DFT results

LaLuAl2O6 (lanthanum lutetium aluminum oxide) (R32), -1.2% biaxial strain in the (0001) plane by HSE06@PBE -> theoretical VBM–CBM gap 6.95 eV
B20 MnSi, -2.4% uniaxial strain along [110] by GGA-PBEsol -> net spin moment 0.44 μ_B/atom [lab value: unstrained MnSi (cubic B20, P213): saturation moment per atom 0.2 μB (single crystal, SQUID magnetometry)]
ordered PbS0.5Se0.5 (R-3m) by r²SCAN (remark: doubtful: it includes the strain energy of another functional's geometry) -> enthalpy of formation -0.69 eV atom⁻¹
SnZnSe2 (tin zinc selenide) (P-6m2) by LDA -> volume 28.7 Å³/atom
Sc5InN6 (scandium indium nitride) (C2/m) by MACE-MPA-0+D3(BJ) (machine-learned potential) -> wavenumber of the lowest-lying optical phonon at the Brillouin zone centre (negative if imaginary) 130.1 cm-1
LaCo2B2 (I4/mmm), +1.6% biaxial strain in the (001) plane by r²SCAN -> volume 13.4 Å³/atom
cubic AgK2SbCl6, at 2 GPa by GGA-PBEsol -> volume 27.1 Å³/atom
Ni3PtGeSi3 (Pm), -1% biaxial strain in the (001) plane by GGA-PBEsol -> a 5.215 angstrom, unit cell dimension b 3.388 angstrom, length of lattice vector c 5.805 angstrom, mass density 8.548 g/cm^3, mean NN distance 2.315 angstrom, shortest Ni nearest-neighbour distance 2.234 angstrom
ReTe2 (rhenium telluride) (P-3m1) by GGA-PBEsol -> theoretical VBM–CBM gap 0.00 eV
Y2ZrO5 (yttrium zirconium oxide) (Cmcm) by MACE-MPA-0 (machine-learned potential) (remark: without LO-TO splitting) -> top zone-centre optical mode 678 cm-1
TaSe2 (tantalum selenide) (P63/mmc), on the lattice of TaS2 by PBE+D3(BJ) (remark: without LO-TO splitting) -> top zone-centre optical mode 305 cm-1
TaW intermetallic (Cmmm) by MACE-MPA-0 (machine-learned potential) -> volume 17.0 Å³/atom
TaW2N3 (tantalum tungsten nitride) (P-62c), -1.2% biaxial strain in the (0001) plane by GGA-PBEsol -> volume 10.1 Å³/atom
AlCuC2O6 (R-3), +1.5% biaxial strain in the (0001) plane by GGA-PBEsol -> wavenumber of the lowest-lying optical phonon at the Brillouin zone centre (negative if imaginary) 85.18 cm-1
HfNbGa4 (Pmmm) by GGA-PBE -> enthalpy of formation -0.20 eV atom⁻¹
CuBaGaF6 (P312) by GGA-PBE -> wavenumber of the lowest-lying optical phonon at the Brillouin zone centre (negative if imaginary) -43.62 cm-1